DFT results

formula; space group; case; functional; result; experiment
LiV2O4; Fd-3m; -; r²SCAN; "cell length a 8.220 Å; theoretical density 4.133 g/cm^3; mean nearest-neighbor separation 1.940 Å"; a = 8.238 Å (normal cubic spinel, single crystal, 193 K, single-crystal X-ray diffraction)
Pt₃Zn₃Sn₂; Pm; +1.6% strain applied along the [010] axis; SevenNet-0 (machine-learned potential); average volume per atom 19.0 Å3/atom; -
MgZnSSe; Pmm2; -; TPSS; calculated E_gap 2.18 eV; -
hafnium germanate; I4₁/a; -0.5% strain applied along the [100] axis; PBE; "cell length c 10.61 Å; theoretical density 8.284 g/cm^3; mean nearest-neighbor separation 1.850 Å; minimum first-shell distance around Ge 1.793 Å; distance from Ge to its farthest first-shell neighbor 1.795 Å; average strain perpendicular to the loading direction 0.155 %"; unstrained HfGeO4 (scheelite, I41/a): a = 4.85, c = 10.5 Å
Ti₂TaVSi₄; Pmm2; +0.5% equibiaxial strain in (001); PBE; average volume per atom 14.9 Å3/atom; -
AgRu; P6̄m2; -; PBEsol; lowest Γ-point phonon frequency excluding acoustic modes (imaginary reported as negative) 90.28 cm⁻¹; -
KLaIrO₄; I4mm; -; SevenNet-l3i5 (machine-learned potential); C44 35.20 GPa; -
Na₂TaNbO₆; Fm3̄m; under 12 GPa; PBEsol; "cell length a 7.753 Å; theoretical density 5.927 g/cm^3; mean nearest-neighbor separation 2.097 Å"; -